Zn3NF3 (Pm-3m, #221) by r2SCAN meta-GGA => cell volume per atom 10.9 Å^3/atom
Nb2V5W4 (P-1) by r2SCAN meta-GGA => cell volume per atom 15.1 Å^3/atom
AgSiF5 (C2/c, #15) by r2SCAN meta-GGA => cell volume per atom 13.9 Å^3/atom
Sr2SmPaO6 (P21/c) by r2SCAN meta-GGA => cell volume per atom 16.0 Å^3/atom
Ca2Pt5Au5 (Pmmm, #47) by r2SCAN meta-GGA => cell volume per atom 19.3 Å^3/atom
LiY5S6 (C2/m) by r2SCAN meta-GGA => cell volume per atom 20.8 Å^3/atom
ordered Cs0.5Rb0.5Se (P-62m, #189) by r2SCAN+rVV10 => cell volume per atom 41.1 Å^3/atom
Ca2SeI2 (R-3m, #166) by r2SCAN+rVV10 => cell volume per atom 33.8 Å^3/atom
ZnP4 (P21/c, #14) by r2SCAN meta-GGA => cell volume per atom 18.4 Å^3/atom
Ti4IrC2 (Cmcm, #63) by r2SCAN meta-GGA => cell volume per atom 12.9 Å^3/atom
K4MnBr6 (R-3c, #167) by r2SCAN+U+rVV10 => cell volume per atom 31.7 Å^3/atom
cubic N2O4 (Im-3, #204) by r2SCAN+rVV10 => cell volume per atom 12.2 Å^3/atom [measured: volume = 12.94 Å³/atom (100 K, diffraction)]